First-principles data

* NpS (Pm-3m): PBEsol lattice parameter a 3.337 Å
* Ti2Rh (I4/mmm), Sb substituting for Ti, 10% Sb: r²SCAN lattice parameter a 3.048 Å, c-axis lattice parameter 10.03 Å, avg. dopant–NN distance (14 neighbors) 2.942 Å, relative change in volume per atom 1.906 %
* ordered W₀.₅Mo₀.₅S₀.₅Se₁.₅ (P2₁/m): HSE06+D3 lattice parameter a 5.596 Å, unit-cell parameter b 3.234 Å, c-axis lattice parameter 13.01 Å, density 7.743 g cm⁻³, mean NN distance 2.446 Å, lattice parameter β (conventional cell) 90.47 °
* Sr3HfV2O9 (P-3m1), Bi substituting for V, 1 in 4: r²SCAN lattice parameter a 5.627 Å, c-axis lattice parameter 7.295 Å, avg. dopant–NN distance (6 neighbors) 2.338 Å, relative change in volume per atom 9.927 %
* NbRh intermetallic (Pmma): r²SCAN lattice parameter a 4.562 Å, unit-cell parameter b 2.816 Å, c-axis lattice parameter 4.895 Å, density 10.34 g cm⁻³, mean NN distance 2.737 Å, mean bond length at the Rh site for 12-fold coordination 2.812 Å; vs lab value: a = 4.51, b = 2.813, c = 4.808 Å (diffraction, on the paper's own axes)
* Y5Pt2Ag (Fmmm), Co substituting for Pt, 1 in 8: PBEsol lattice parameter a 10.95 Å, unit-cell parameter b 10.85 Å, c-axis lattice parameter 13.07 Å, avg. dopant–NN distance (9 neighbors) 2.869 Å, relative change in volume per atom -0.768 %
* Nb₂TaMo₆ intermetallic (C2/m): r²SCAN (remark: doubtful: the k-mesh, or the interpolation on it, may be too coarse) lattice parameter a 13.14 Å
* Ti₅MoZn₄ intermetallic (P4/mmm): r²SCAN lattice parameter a 3.175 Å, c-axis lattice parameter 15.31 Å
* TaWIr3Co3 (Amm2): r²SCAN lattice parameter a 4.316 Å, unit-cell parameter b 5.404 Å, c-axis lattice parameter 9.210 Å, density 17.29 g cm⁻³, mean NN distance 2.601 Å, mean bond length at the W site for 12-fold coordination 2.674 Å
* vacancy-ordered double perovskite rubidium hexaiodopalladate(IV): r²SCAN lattice parameter a 11.33 Å, density 4.750 g cm⁻³, mean NN distance 2.995 Å, minimum atomic pair distance r_min 2.706 Å; vs lab value: a = 11.185 Å (experimental value quoted from Schüpp et al.)
* delafossite copper(I) gallium oxide (R-3m), vanadium-for-gallium substitution, dopant: V, 14.3%: r²SCAN lattice parameter a 2.987 Å, c-axis lattice parameter 17.16 Å, avg. dopant–NN distance (6 neighbors) 2.026 Å, relative change in volume per atom 0.672 %
* B2 YbZn (Pm-3m): r²SCAN lattice parameter a 3.544 Å; vs lab value: a = 3.629 Å (CsCl type, 298 K)